{"formula": "monoclinic C₄H₇BrINTe₂", "sg": "Cc, monoclinic", "xc": "LAK", "remark": "doubtful: it includes the strain energy of another functional's geometry", "heat of formation [eV/atom]": -0.1}
{"formula": "Cu3VSSe3", "sg": "R3m", "xc": "GGA-PBEsol", "C13 [GPa]": 29.47, "C33 [GPa]": 68.65, "C44 [GPa]": 28.73, "Poisson's ratio (Hill)": 0.259, "longitudinal sound speed in the polycrystalline material [km/s]": 3.844, "transverse sound velocity v_t of the polycrystalline aggregate [km/s]": 2.193}
{"formula": "orthorhombic TiRuSi", "sg": "Pnma, orthorhombic", "case": "+2% axial strain in the [010] direction", "xc": "r2SCAN+D3(BJ)", "computed electronic band gap [eV]": 0.0}
{"formula": "tetragonal CeFeSi", "sg": "P4/nmm, tetragonal", "case": "+2.25% biaxial (001) strain at constant perpendicular cell length", "xc": "GGA-PBEsol", "spin polarization near the Fermi level [%]": 40.57, "maximum spin magnetic moment on a single atom [Bohr magnetons]": 0.253, "E_strained − E_unstrained [meV atom⁻¹]": 14.59, "⟨σ_∥⟩ (tension positive) [GPa]": 5.784}
{"formula": "rhombohedral SiSb", "sg": "R3m, rhombohedral", "xc": "r2SCAN+D3(BJ)", "ρ [g/cc]": 4.407, "⟨d_NN⟩ [angstrom]": 2.466, "cell length a [angstrom]": 3.977, "c-axis lattice parameter [angstrom]": 24.73, "avg. NN distance at the Sb site (3 neighbors) [angstrom]": 2.593}
{"formula": "Pt3FeNi4", "sg": "Pmm2", "xc": "GGA-PBEsol", "remark": "without LO-TO splitting", "maximum zone-center phonon frequency (no LO-TO splitting) [cm^-1]": 256}
{"formula": "AmNTe", "sg": "P4/nmm", "xc": "DFT-LDA", "heat of formation [eV/atom]": -1.2}
{"formula": "purple plague (AuAl₂)", "sg": "Fm3̄m, cubic", "case": "+2% axial strain in the [110] direction", "xc": "TM", "computed electronic band gap [eV]": 0.0, "measured": "unstrained AuAl2 (Fm-3m): band gap 0 eV (a metal, no gap)"}
{"formula": "Mg6SeS2Te3", "sg": "P31m", "case": "+0.5% biaxial strain in the (0001) plane", "xc": "HSE", "atomic volume [Å³ per atom]": 29}
{"formula": "Mg3PbH2", "sg": "Cmcm", "xc": "HSE", "Debye temperature from elastic wave velocities [K]": 301.4}
{"formula": "cubic CdHfPd₂", "sg": "Fm3̄m, cubic", "xc": "HSE", "remark": "without LO-TO splitting", "maximum zone-center phonon frequency (no LO-TO splitting) [cm^-1]": 157}
{"formula": "hexagonal titanium dioxide", "sg": "P6₃/mmc, hexagonal", "xc": "DFT-LDA", "atomic volume [Å³ per atom]": 24, "measured": "TiO2 (P42/mnm): volume 10.39 Å³/atom (300 K, diffraction)"}